First-principles data

At the rigid-ion Morse (force field) level, SrCaSn2O6 (#123) shows a volume of 13.2 Å³ per atom.
According to DFT (PBEsol), Pb2HfTiO6 (#99) (remark: without LO-TO splitting) has a highest zone-center phonon of 778 cm⁻¹.
At the PBE+U level, Ba2Ca2GdGe9 (#160) shows a largest spin moment on one atom of 6.980 μB.
At the MACE-MPA-0+D3(BJ) (machine-learned potential) level, TiNbI8 (#5) shows a volume of 36.6 Å³ per atom.
At the DFT (PBEsol) level, spinel-type Fe2AlO4 (+1.5% biaxial strain parallel to (111), zero out-of-plane strain) shows a magnetic moment of 1.29 μB per atom.
At the r2SCAN meta-GGA level, CrFeGe (#189) shows a theoretical band gap of 0.00 eV.
According to DFT (PBE), HfMoGe2 (#59) (lattice fixed to that of HfTiGe2) has a density of states within about 0.4 eV of the Fermi level of 0.661 states/eV per atom.
According to TASK, BST50 (#160) has a theoretical smallest direct gap of 2.924 eV. Measurements on BaSrTi2O6 (alloy, Pm-3m) find a smallest direct gap of 3.96 eV (film, optical transmittance).